First-principles data

| compound | space group | system | method | remark | result | expt. |
|---|---|---|---|---|---|---|
| β-SiC | - | - | HSE06 | - | calculated smallest direct gap 5.737 eV | smallest direct gap = 6.0 eV (cubic, 300 K) |
| NbZr6N7 | R-3m, #166 | - | MACE-MPA-0 (machine-learned potential) | without LO-TO splitting | highest zone-center phonon 478 cm-1 | - |
| CoZrH3 | Cmcm, #63 | shear strain of +2.25% between the [001] and [010] directions | MACE-MPA-0 (machine-learned potential) | - | energy relative to the unstrained cell 0.877 meV/atom; shear stress 1.593 GPa | - |
| CuSbTe2 | P-4m2, #115 | - | PBE+D3(BJ) | - | formation energy 0.21 eV/atom | - |
| NiPtSi2 | Pmc21, #26 | pressure: 10 GPa | PBEsol | - | density of states within about 0.2 eV of the Fermi level 0.214 states/eV per atom | - |
| W2MoO9 | P-3m1 | - | PBEsol | - | formation energy -2.07 eV/atom | - |
| delta-TiH2 | Fm-3m | - | PBEsol+SOC | - | volume 7.0 Å³/atom | volume = 7.42 Å³/atom (diffraction) |
| zinc-blende BiGa | F-43m, #216 | biaxial ε_∥ = -1%, (110) plane | PBE | - | calculated band gap 0.00 eV | - |